Computed values

## trigonal Sn2Ge7Si3 in P3m1, sheared by +3% between the [1-100] and [11-20] axes
DFT (PBEsol) results
calculated E_gap: 0.00 eV

## anhydrite (CaSO4) in Cmcm, +1.6% uniaxial strain along [100]
DFT (PBEsol) results
remark: without LO-TO splitting
highest Γ-point phonon frequency: 1123 cm⁻¹
measured: unstrained CaSO4 (Cmcm): highest zone-centre phonon = 1160 cm⁻¹ (Raman)

## monoclinic NiTa5 in C2/m
hybrid DFT (HSE06) results
N(E) within ~0.2 eV of EF: 0.590 states/eV per atom

## zinc-blende CdS in F-43m
DD-r2SCANH results
calculated E_gap: 2.60 eV
measured: band gap = 2.42 eV (sphalerite, 298 K)